Calculated properties

CdZnSr4As4 (#8) | DFT-PBEsol (remark: without LO-TO splitting) | top zone-centre optical mode: 193 cm^-1
ilmenite CdSnO3 (R-3) | DFT-PBEsol (remark: doubtful) | mean electronic dielectric constant ε∞: 5.000 | long-wavelength index of refraction (isotropic average): 2.236
Ge3Si4 (#166) | DFT-HSE06 (remark: doubtful: it includes the strain energy of another functional's geometry) | enthalpy of formation: 0.02 eV atom⁻¹
InSn2Au3 (#187) | DFT-r2SCAN | density of states within about 0.2 eV of the Fermi energy: 0.310 states/eV per atom
V4IBr7 (#156) | DFT (LDA) (remark: not the ground state) | hole effective mass (harmonic mean over directions): 2.660 m0 | maximum atom-resolved spin moment: 2.932 μB
tin(IV) oxide (SnO2) (#31) | MACE-MPA-0+D3(BJ) (machine-learned potential) | enthalpy of formation: -1.80 eV atom⁻¹ [lab value: SnO2 (rutile, P42/mnm): formation enthalpy -138.8 kcal/mol]
cubic aluminium nitride (#216), -3% [110] uniaxial strain | DFT (LDA) | V/N: 10.1 Å³/atom [lab value: unstrained AlN (P63mc): volume 10.43 Å³/atom (diffraction)]
Cu2NiSc3 (#65), (001) biaxial strain, ε = +1.5% | DFT-r2SCAN | density of states within about 0.2 eV of the Fermi energy: 0.651 states/eV per atom | E_strain: 3.362 meV/atom | mean in-plane stress (negative in compression): 2.166 GPa
AlGa3InP5 (#44) | DFT-r2SCAN | enthalpy of formation: -0.52 eV atom⁻¹
BiSb3Te4Br4 (#8) | DD-RSH-CAM | calculated electronic band gap: 1.39 eV
AgBiF4 (I41/amd), +2.4% biaxial strain in the (001) plane | DFT-HSE06 | εzz (z normal to the (001) plane): -1.864 %
CoMgGe (#129), (001) biaxial strain, ε = -0.75% | optPBE-vdW (remark: without LO-TO splitting) | top zone-centre optical mode: 288 cm^-1
Li2SnO3 (Cmmm), +2.4% uniaxial strain along [100] | DFT-r2SCAN | calculated electronic band gap: 2.97 eV
layered lithium niobite, (11-20) biaxial strain, ε = +0.8% | WC | calculated electronic band gap: 1.56 eV
W3MoO12 (#6), (001) biaxial strain, ε = +1.6% | SCAN0 | calculated electronic band gap: 3.11 eV
SrMgAgSn2 (I-4m2), +3% uniaxial strain along [001] | DFT-r2SCAN (remark: without LO-TO splitting) | top zone-centre optical mode: 227 cm^-1
Ti4Sr3BaO12 (#123) | rigid-ion Morse (force field) | V/N: 12.3 Å³/atom
ThNa2Br2I4 (#12) | DFT-PBEsol (remark: without LO-TO splitting) | top zone-centre optical mode: 183 cm^-1
Tl3RbSi2Se6 (#1) | DFT-r2SCAN (remark: doubtful) | average electron effective mass: 0.70 m0
BiIn4Sb3 (#215), +2.4% [001] uniaxial strain | DFT (LDA) | E_strain: 1.925 meV/atom | tension-positive uniaxial stress: 0.844 GPa
AuSrBaSb (#216) | MACE-MPA-0 (machine-learned potential) | frequency of the lowest Γ-point optical mode (negative values denote imaginary frequencies): 45.42 cm^-1
Sn7Ge3PbSi (#156) | DFT-PBEsol | density of states within about 0.4 eV of the Fermi energy: 0.111 states/eV per atom
lutetium orthoniobate (LuNbO4) (#216) | DFT-r2SCAN (remark: doubtful) | hole effective mass (harmonic mean over directions): 2.016 m0
LiZrRhSn (F-43m), -0.75% biaxial strain in the (001) plane | DFT-PBEsol | E_strain: 1.223 meV/atom | mean in-plane stress (negative in compression): -1.514 GPa
zinc-blende aluminium arsenide, +2% biaxial strain in (111), no Poisson relaxation | DFT-r2SCAN | frequency of the lowest Γ-point optical mode (negative values denote imaginary frequencies): 338.9 cm^-1 | mean electronic dielectric constant ε∞: 8.401 | long-wavelength index of refraction (isotropic average): 2.898 | birefringence n∥ − n⊥ relative to the optic axis: -0.031 [lab value: unstrained AlAs (F-43m): refractive index 3.1 (at 676.6 nm); unstrained AlAs (sphalerite, F-43m): electronic permittivity 8.16 (extrapolated to high frequency)]
GaIn2P2Sb (#119) | DFT-r2SCAN | lattice constant a: 4.212 Å | unit-cell edge length c: 17.98 Å | ρ: 5.029 g/cm^3 | ⟨dNN⟩: 2.539 Å | min. Sb–1NN distance: 2.759 Å | longest Sb bond length in the first coordination shell: 2.759 Å
Na2KRbSe2 (#99) | PBEsol+D3(BJ)-ATM | static εr: 7.9
K2HfBr6 (C2/m) | DFT (LDA) | calculated electronic band gap: 3.03 eV
TaW3GeSi7 (#99) | DFT-PBEsol | elastic stiffness c33: 502.4 GPa | elastic stiffness c44: 204.6 GPa | Poisson's ratio from the Hill-averaged bulk and shear moduli: 0.174 | vL (polycrystal): 6.746 km s⁻¹ | polycrystalline transverse sound velocity: 4.238 km s⁻¹ | Debye temperature derived from elastic moduli: 579.5 K
zinc-blende SiGe (F-43m), -1% biaxial strain in the (110) plane | Tersoff (force field) | V/N: 21.0 Å³/atom
Na2KPOS3 (#8), (001) biaxial strain, ε = +3% | DFT-HSE06 | calculated electronic band gap: 4.34 eV
CuPtTi4 (#123) | DFT-r2SCAN | ρ: 7.972 g/cm^3 | ⟨dNN⟩: 2.703 Å | lattice constant a: 3.072 Å | unit-cell edge length c: 9.933 Å | ⟨dNN⟩ (Cu site, 12-fold coordination): 2.817 Å